Calculated properties

* wurtzite-derived BeSiN₂: SevenNet-0 (machine-learned potential) (remark: without LO-TO splitting) ω_max(Γ) 885 cm⁻¹
* MgLaSn in I4/mmm, #139: SevenNet-0 (machine-learned potential) (remark: without LO-TO splitting) ω_max(Γ) 164 cm⁻¹
* CaSc₃N in Pm3̄m, #221: hybrid DFT (HSE06) (remark: without LO-TO splitting) ω_max(Γ) 303 cm⁻¹
* MoPd₆Zn in P4/mmm, #123: hybrid DFT (HSE06) (remark: without LO-TO splitting) ω_max(Γ) 228 cm⁻¹
* CdI2-type SiS2 in P-3m1, +1% uniaxial strain along [11-20]: PET-OMat-S+D3(BJ) (machine-learned potential) (remark: without LO-TO splitting) ω_max(Γ) 569 cm⁻¹; vs measured: unstrained SiS2 (bulk chain structure of edge-sharing tetrahedra, Ibam): highest zone-centre phonon 630 cm⁻¹ (Raman)
* Ag₄Zn₂InGa in Cmmm, #65: DFT (PBEsol) (remark: without LO-TO splitting) ω_max(Γ) 178 cm⁻¹
* AgCoP in F4̄3m, #216, lattice fixed to that of RhCoP: DFT (r2SCAN) (remark: without LO-TO splitting) ω_max(Γ) 387 cm⁻¹
* Mn₂FePb in F4̄3m, #216: DFT (PBEsol) (remark: not the ground state; without LO-TO splitting) ω_max(Γ) 242 cm⁻¹
* Hf₂SnN in R3m, #160: PET-OMat-S (machine-learned potential) (remark: without LO-TO splitting) ω_max(Γ) 477 cm⁻¹
* Ga2InAsSb2 in Imm2, +1.5% uniaxial strain along [001]: DFT (r2SCAN) (remark: without LO-TO splitting) ω_max(Γ) 229 cm⁻¹
* Ta₂RhPd in P4/mmm, #123: DFT (PBEsol) (remark: without LO-TO splitting) ω_max(Γ) 200 cm⁻¹
* ZrVI6 in P-31m: PET-OMat-S+D3(BJ) (machine-learned potential) (remark: not the ground state; without LO-TO splitting) ω_max(Γ) 221 cm⁻¹
* Au₂CdHfSe₂Te₂ in Fmm2, #42: hybrid DFT (HSE06) (remark: without LO-TO splitting) ω_max(Γ) 223 cm⁻¹
* NaLiAl₂Te₄ in I4̄, #82: r²SCAN+D3(BJ) (remark: without LO-TO splitting) ω_max(Γ) 331 cm⁻¹
* In2Al3AsBi4 in R3m, on the lattice of In2Al3AsSb4: DFT (r2SCAN) (remark: without LO-TO splitting) ω_max(Γ) 325 cm⁻¹
* ScSn in Cmcm, #63: HSEsol (remark: without LO-TO splitting) ω_max(Γ) 240 cm⁻¹
* Sn2Si3C4Ge in R3m: PET-OMAD-S (machine-learned potential) (remark: without LO-TO splitting) ω_max(Γ) 810 cm⁻¹
* AgCl in P63/mmc: vdW-DF3-opt1 (remark: without LO-TO splitting) ω_max(Γ) 230 cm⁻¹; vs measured: AgCl (Fm-3m): highest zone-centre phonon 105 cm⁻¹ (290 K, far-infrared reflection)
* Zn₄SSe₂Te in Pmm2, #25: HISS (remark: without LO-TO splitting) ω_max(Γ) 299 cm⁻¹
* In₂GaP₃ in P3m1, #156: DFT (PBEsol) (remark: without LO-TO splitting) ω_max(Γ) 357 cm⁻¹
* Co₂PdPt₅ in I4/mmm, #139: hybrid DFT (HSE06) (remark: without LO-TO splitting) ω_max(Γ) 232 cm⁻¹
* CsCl-type KH, biaxial ε∥ = -1.2%, (001) plane: r²SCAN+D4 (remark: without LO-TO splitting) ω_max(Γ) 474 cm⁻¹
* RbLuRuH₆ in F4̄3m, #216: DFT (PBEsol) (remark: without LO-TO splitting) ω_max(Γ) 1772 cm⁻¹
* Ga₂Se₂S in Cm, #8, biaxial ε∥ = -4.5%, (100) plane: rVV10 (remark: without LO-TO splitting) ω_max(Γ) 351 cm⁻¹